Simulation summary

## C24H16Cl2Cu2N2O2 (P-1)
r²SCAN+rVV10 results
volume per atom: 9.9 Å³/atom
experimental value: volume 10.39 Å³/atom (293 K, diffraction)

## C18H16O3 (P-1)
r²SCAN+rVV10 results
volume per atom: 9.1 Å³/atom

## CsNbO3 (P21/c)
r2SCAN meta-GGA results
volume per atom: 19.0 Å³/atom
experimental value: volume 18.67 Å³/atom (diffraction)

## BaSr3Pd2O4F4 (P4mm)
r2SCAN meta-GGA results
volume per atom: 15.5 Å³/atom

## SbAs (C2/m)
r²SCAN+rVV10 results
volume per atom: 27.3 Å³/atom
experimental value: SbAs (R-3m): volume 25.35 Å³/atom (diffraction)

## Mo2FeB2 (P4/mbm)
r2SCAN meta-GGA results
volume per atom: 10.5 Å³/atom
experimental value: volume 10.60 Å³/atom (diffraction)

## Rb3Tl3MnCl8 (R-3m)
r²SCAN+U+rVV10 results
volume per atom: 34.2 Å³/atom

## BaMg4Zn (Pmma)
r2SCAN meta-GGA results
volume per atom: 27.2 Å³/atom